Calculated properties

RS-DDH predicts that C9H5N (P-1) (pressurized to 1 GPa) has a computed smallest direct gap of 5.030 eV. DFT-HSE06 predicts that V4ZnC2As (P-6m2) (+1.5% uniaxial strain along [11-20], other dimensions held) has a computed band gap of 0.00 eV. DFT-r2SCAN gives Al4B3P7 (Imm2) a bulk modulus of 113 GPa. HSE06+D3 predicts that trifluoroiodomethane (Cmc2_1) (-1.5% isotropic strain within the (010) plane) has a volume of 20.9 Å³ per atom. PBEsol+D3(BJ) gives H4SnNI3 (R3) a hole mass (harmonic mean over directions) of 0.153 m_e. DFT-r2SCAN gives Ti3N2 (R-3c) a density of states within about 0.2 eV of the Fermi level of 0.407 states/eV per atom. PET-OMat-S (machine-learned potential) predicts that Sc2MnFeIr2Al2 (P-4m2) has a bulk modulus of 139 GPa. MACE-MPA-0 (machine-learned potential) predicts that InMn2Rh3 (P4/mmm) (under uniaxial strain of +0.8% in the [001] direction) has an energy relative to the unstrained cell of 0.338 meV/atom and a uniaxial stress, positive in tension of 0.878 GPa. MACE-MPA-0 (machine-learned potential) predicts that ScRuZn5 (P4/mmm) (+1.2% biaxial strain in the (001) plane) (remark: doubtful: it relaxed to a cell whose proportions differ from the given one's by over 8%) has an energy relative to the unstrained cell of 0.903 meV/atom and a mean in-plane stress, positive in tension of 0.713 GPa. BEEF-vdW gives B3N2P (Fmm2) a computed band gap of 0.47 eV. DFT-HSE06 gives Ga3Al2P4Sb (Imm2) (+4.5% biaxial strain in the (001) plane, other dimensions held) a mean distance to the nearest neighbour of 2.480 Å, a shortest distance from Ga to its first shell of neighbours of 2.464 Å and a longest distance from Ga to its first shell of neighbours of 2.645 Å. DFT-HSE06 predicts that Sc2InSe (P6_3/mmc) has a volume of 22.4 Å³ per atom. DFT-PBEsol predicts that TaNbFe (Fmmm) has an energy of formation of -0.13 eV per atom. PET-OMat-S (machine-learned potential) predicts that Cu2ZnSnSe2Te2 (P1) (P1 configuration, 67% heteroatomic pairs) has a volume of 26.5 Å³ per atom. DFT-HSE06 gives Pd8Sn3 (C2/m) (under uniaxial strain of +3% in the [100] direction) a volume of 16.2 Å³ per atom. DFT-HSE06 gives ZnSe (P42/mnm) (-1.5% biaxial strain in the (100) plane) a computed band gap of 2.54 eV. When unstrained ZnSe (F-43m) is measured, the band gap is 2.7 eV (bulk). DFT (LDA) gives La2ScO2 (I4/mmm) (remark: doubtful: it relaxed to a cell whose proportions differ from the given one's by over 8%) a volume of 24.7 Å³ per atom. DFT-r2SCAN predicts that potassium cobalt fluoride (P4/mmm) has a density of states within about 0.4 eV of the Fermi level of 0.698 states/eV per atom and a largest spin moment on one atom of 2.732 μB. Experiment gives it an ordered moment of 3.33 μB (powder, for Co, neutron diffraction). DFT-r2SCAN predicts that ordered Cd0.2Mg0.8S0.4Se0.6 (I-4m2) has a shear modulus (Hill average) of 18.30 GPa, a Young's modulus (Hill average) of 49.38 GPa, an elastic constant C11 of 85.70 GPa, an elastic constant C12 of 31.73 GPa and an elastic constant C13 of 47.89 GPa. MACE-MPA-0 (machine-learned potential) gives cadmium cyanamide (R-3m) a bulk modulus of 90 GPa. DFT (LDA) predicts that TiAsSe4 (P2/m) has a density of states within about 0.2 eV of the Fermi level of 0.465 states/eV per atom. DFT-r2SCAN predicts that Ti2V2C3 (R3m) has a volume of 10.6 Å³ per atom. DFT-r2SCAN predicts that V4Mo3Ru (P4/mmm) has a density of states within about 0.2 eV of the Fermi level of 0.573 states/eV per atom. rVV10 gives ordered ScTe0.75Se0.25 (Cmmm) (under uniaxial strain of +2.4% in the [100] direction) a volume of 25.1 Å³ per atom. DFT-r2SCAN predicts that K2Ag2TiSe4 (C222) has a median energy of the optical transitions of 4.756 eV. DFT-r2SCAN gives CaYPd5AsP (P4mm) an energy of formation of -0.85 eV per atom. DFT-PBEsol predicts that VTaSiC3 (P3m1) (+1% uniaxial deformation along [1-100], cell otherwise fixed) has a density of states within about 0.2 eV of the Fermi level of 0.464 states/eV per atom, an energy relative to the unstrained cell of 1.222 meV/atom and a uniaxial stress, positive in tension of 3.445 GPa. r2SCAN+D3(BJ) gives Te (P41) a bulk modulus of 14 GPa. Experiment gives Te (trigonal, P3121) a bulk modulus of 22 GPa. SevenNet-l3i5 (machine-learned potential) gives Ru6Al5Si (Cmmm) a lowest optical phonon at the zone centre (negative if imaginary) of 94.53 cm⁻¹. DFT-r2SCAN predicts that VFeNi2 (P4/mmm) ((001) plane strained biaxially by +1%, remaining dimensions unchanged) (remark: doubtful) has a computed band gap of 0.00 eV. DFT-r2SCAN predicts that Cu3Bi (I4/mmm) (using the Ni3Bi cell parameters) has a bulk modulus of 202 GPa. DFT-PBEsol predicts that CuMnO2 (P-1) (under uniaxial strain of +2% in the [100] direction) has a volume of 11.3 Å³ per atom. Experimentally, unstrained CuMnO2 (C2/m) has a volume of 11.38 Å³/atom (diffraction).